Simulation summary

PBEsol gives the GaBAsSb (11-20) surface (R3m) (3.8 Å thick film) a CBM depth below vacuum of 4.1 eV.
rev-vdW-DF2 predicts that a sheet of Si3H (P-3m1) (1 layer thick) has a CBM depth below vacuum of 3.9 eV.
r2SCAN gives the (001) surface of GeSiO4 (P-421m) (16.7 Å film) a CBM depth below vacuum of 5.2 eV.
PBE predicts that the AlGaN2 (11-20) surface (P3m1) (6.3 Å thick film) has a CBM depth below vacuum of 3.5 eV.
optB86b-vdW predicts that a sheet of Cd2I3Cl (R-3m) (1 layer thick) has a CBM depth below vacuum of 4.2 eV.
vdW-DF-cx gives a sheet of GeSb2Se4 (remark: doubtful) a CBM depth below vacuum of 5.7 eV.
HSE06 gives the Sc4YN5 (1 0 0) surface (C2/m) (18.8 Å thick film) a CBM depth below vacuum of 3.1 eV.
PBEsol gives the rocksalt rubidium bromide (1 1 0) surface (Fm-3m) (4.8 Å thick film) a CBM depth below vacuum of 1.6 eV.
r2SCAN gives the zincblende gallium phosphide (1 1 0) surface (F-43m) (15.4 Å thick film) a CBM depth below vacuum of 4.2 eV. Measurements on it find an electron affinity of 3.74 eV ((110) face, photoemission ionisation energy less the band gap).
HSEsol gives the rocksalt strontium telluride (1 1 0) surface (9.4 Å thick film) a CBM depth below vacuum of 2.4 eV. As measured, SrTe (Fm-3m) has an electron affinity of 2.4 eV (temperature dependence of conductivity and thermionic emission).
PBE predicts that the spinel titanium disulfide (0 0 1) surface (9.8 Å thick film) has a CBM depth below vacuum of 5.7 eV.
HSE06 predicts that the (001) surface of rock-salt SrO (Fm-3m) (13.0 Å film) has a CBM depth below vacuum of 1.1 eV. Experiment gives SrO (Fm-3m) an electron affinity of 1 eV.